When CsK2Sb (potassium cesium antimonide) (space group Fm-3m, No. 225) ((001)-plane biaxial strain: -3%) is calculated with PBEsol on HSE06 bands with spin–orbit coupling, the electron mobility averaged over all directions at 300 K is 215.4 cm²/(V s), the average in-plane electron mobility at 300 K (strain plane) is 197.8 cm²/(V s) and the out-of-plane electron mobility at 300 K under in-plane strain is 250.8 cm²/(V s).
When CsCu3Se2 (space group P-3m1, No. 164) is calculated with PET-MAD-S 1.6+D3(BJ) (machine-learned potential), the compression modulus is 19 GPa.
When HfTi3C2As2 (space group P3m1, No. 156) is calculated with PBEsol, the ρ(300 K) is 36.4 μΩ cm.
When Sr2MnO3 (space group Immm, No. 71) is calculated with r2SCAN+rVV10, the total magnetic moment per atom is 0.58 μ_B/atom.
When V2RhSi2 (space group P4/mbm, No. 127) (lattice fixed to that of Ti2RhSi2) is calculated with HSE06, the total magnetic moment per atom is 0.61 μ_B/atom.
When K2CdSnS4 (space group I-42m, No. 121) ((110)-plane biaxial strain: +0.5%) is calculated with HSE06, the calculated energy band gap is 3.18 eV. Experiment gives unstrained K2CdSnS4 (monoclinic) a band gap of 2.2 eV.
We ran r2SCAN on VS2 (vanadium disulfide) (space group P42/mnm, No. 136) and found that its volume is 17.3 Å^3/atom.
We ran rVV10 on SiSSe (space group Ima2, No. 46) (at a pressure of 6 GPa) and found that its volume is 21.5 Å^3/atom.
When LiTiTe2 (space group P-3m1) (on the lattice of LiScTe2) is calculated with HSE06 (remark: doubtful), the calculated energy band gap is 1.25 eV.
We ran SevenNet-l3i5 (machine-learned potential) on Rb2CdI3Cl (space group Immm, No. 71) and found that its volume is 42.8 Å^3/atom.
When Au2MgSiS4 (space group Pmn21, No. 31) is calculated with HSE06, the calculated lowest direct band-gap energy E_dir is 2.805 eV.
When Zr2Zn2AlIn3 (space group Fmmm, No. 69) is calculated with LDA, the mean density of states in a window of roughly ±0.4 eV centred on EF is 0.293 states/eV per atom.
When MgPtPd2 (space group P4/mmm, No. 123) is calculated with PBEsol (remark: without LO-TO splitting), the highest optical phonon frequency at Γ is 272 1/cm.
When 2H-WS2 (space group P63/mmc) is calculated with rev-vdW-DF2, the volume is 17.9 Å^3/atom. Measurements on WS2 (P63/mmc) find a volume of 17.68 Å³/atom (diffraction).
When Sc6Ga2N (space group Fm-3m) is calculated with WC, the mean density of states in a window of roughly ±0.2 eV centred on EF is 0.877 states/eV per atom.
We ran LDA on TiVInC (space group P-3m1, No. 164) (remark: doubtful: it includes the strain energy of another functional's geometry) and found that its formation energy per atom is -0.59 eV atom⁻¹.